DFT-LDA predicts that SrCa2Zn (P4mm, No. 99) has a computed energy band gap of 0.0 eV.
DFT (PBEsol) predicts that Mo3Cu2 (I4/mmm, No. 139) has a computed energy band gap of 0.0 eV.
BLYP predicts that CuIn4Sb4S (R3m, No. 160) has a computed energy band gap of 0.0 eV.
DFT (PBEsol) gives PtNiSi2 (P4mm, No. 99) a computed energy band gap of 0.0 eV.
As measured, GeTe (R3m) has an optical gap of 0.5 eV. HISS+SOC gives α-GeTe (R3m, No. 160) a computed energy band gap of 0.7 eV.
HSE06 hybrid DFT gives AuInS2 (Pmn21, No. 31) (at the lattice parameters of AgInS2) a computed energy band gap of 0.0 eV.
HSEsol gives Y2SiGe (Amm2, No. 38) a computed energy band gap of 0.0 eV.
r2SCAN meta-GGA gives Ta2Ti3C2N3 (P-6m2, No. 187) a computed energy band gap of 0.0 eV.
HSE03+SOC gives Ca2HfZrSbP3 (Pm, No. 6) (biaxially strained by +0.5% in the (001) plane) a computed energy band gap of 0.0 eV.
Measurements on Sn3PO4F3 (R3) find an optical gap of 4.31 eV (at room temperature, by diffuse reflectance, on a powder). DD-r²SCANH gives Sn3PO4F3 (R3, No. 146) a computed energy band gap of 6.2 eV.
optB88-vdW predicts that K2NaBi (P63/mmc) (-1% biaxial strain in the (0001) plane) (remark: doubtful: the gap is so narrow that the bands may be crossed or inverted) has a computed energy band gap of 0.0 eV.
HSE06 hybrid DFT gives PtAu2 (Cmcm) a computed energy band gap of 0.0 eV.
DFT-LDA predicts that TaNb2N5 (Cmc21, No. 36) has a computed energy band gap of 0.8 eV.
GW (G₀W₀@r²SCAN) gives Pb2ZnI6 (P-31m) a computed energy band gap of 3.6 eV.
HSEsol predicts that Ta3Mo (Fm-3m, No. 225) has a computed energy band gap of 0.0 eV.
Experiment gives ZrW2O8 (P213) an optical gap of 4.0 eV (at an unstated temperature). MS-B86bl gives ZrW2O8 (P-3m1, No. 164) a computed energy band gap of 3.8 eV.
Experiment gives RhZr (phase not stated) a band gap of 0 eV (a metal, no gap). HSE12s predicts that B2 RhZr has a computed energy band gap of 0.0 eV.
optB88-vdW gives HfTiSnO6 (P312) a computed energy band gap of 2.1 eV.
When unstrained AlSb (F-43m) is measured, the band gap is 1.6 eV (300 K). HSE06 hybrid DFT predicts that AlSb (P63/mmc, No. 194) (+2% equibiaxial strain in (0001), other strain components zero) has a computed energy band gap of 0.0 eV.
PBEsol+D3(BJ) predicts that Mg3Zn2Se2Te3 (R3m, No. 160) (biaxially strained by +2% in the (10-10) plane) has a computed energy band gap of 0.7 eV.
DD-RSH-CAM predicts that NaLiBe2Sb2 (P-3m1) (+2.4% uniaxial strain along [11-20]) has a computed energy band gap of 1.2 eV.
r²SCAN+rVV10 gives K2ScSbS4 (P2/m, No. 10) a computed energy band gap of 1.7 eV.
HSE06 hybrid DFT gives NbReMo2Se8 (Pmm2, No. 25) (+3% equibiaxial strain in (010), other strain components zero) a computed energy band gap of 0.0 eV.
HSE06 hybrid DFT gives YSF (Pnma, No. 62) (biaxially strained by -2% in the (001) plane) a computed energy band gap of 4.1 eV.